Calculations on potassium tetrafluoroargentate(II) (I4/mmm) (ε$_{biax}$ = -1.5% in the (110) plane) with vdW-DF-C09 yield an electronic density of states near the Fermi level (within about 0.2 eV) of 0.406 states/eV per atom, an elastic strain energy of 1.412 meV per atom and a direction-averaged in-plane stress σ$_{ip}$ (positive for tension) of -0.839 GPa.

With SCAN, we obtain for Ni$_{3}$Co$_{4}$Mo (P$\bar{4}$m2) an electronic density of states near the Fermi level (within about 0.2 eV) of 0.763 states/eV per atom, a degree of spin polarisation around E$_{F}$ of -20.66 % and a maximum local spin moment of 2.065 μB.

With r2SCAN, we obtain for a sheet of NbWS2Te2 (-0.5% biaxial strain in its plane) an electronic density of states near the Fermi level (within about 0.2 eV) of 0.584 states/eV per atom.

With PBE+D3(BJ), we obtain for a sheet of Ge an electronic density of states near the Fermi level (within about 0.2 eV) of 0.173 states/eV per atom.

With PBEsol, we obtain for a free-standing 2D crystal of WNbTe₄ an electronic density of states near the Fermi level (within about 0.2 eV) of 0.300 states/eV per atom.

Calculations on SiPb (P6$_{3}$mc) with LDA (VWN) (remark: doubtful) yield an electronic density of states near the Fermi level (within about 0.2 eV) of 0.096 states/eV per atom.

With PBEsol, we obtain for In$_{3}$Cu$_{4}$Au (P$\bar{6}$m2) an electronic density of states near the Fermi level (within about 0.2 eV) of 0.324 states/eV per atom.

Calculations on O'3-NaNiO2 (C2/m) (-3.6% biaxial strain in the (001) plane, other dimensions held) with PBEsol yield an electronic density of states near the Fermi level (within about 0.2 eV) of 0.249 states/eV per atom, a Fermi-surface average of v$_{F}$ of 1.425 10⁵ m/s, a degree of spin polarisation around E$_{F}$ of 91.87 %, a maximum local spin moment of 0.695 μB, an elastic strain energy of 30.39 meV per atom and a direction-averaged in-plane stress σ$_{ip}$ (positive for tension) of -14.59 GPa. Experimentally, unstrained NaNiO2 (monoclinic Jahn-Teller distorted layered structure, C2/m) has an ordered moment of 1 μB (powder, for Ni, neutron diffraction).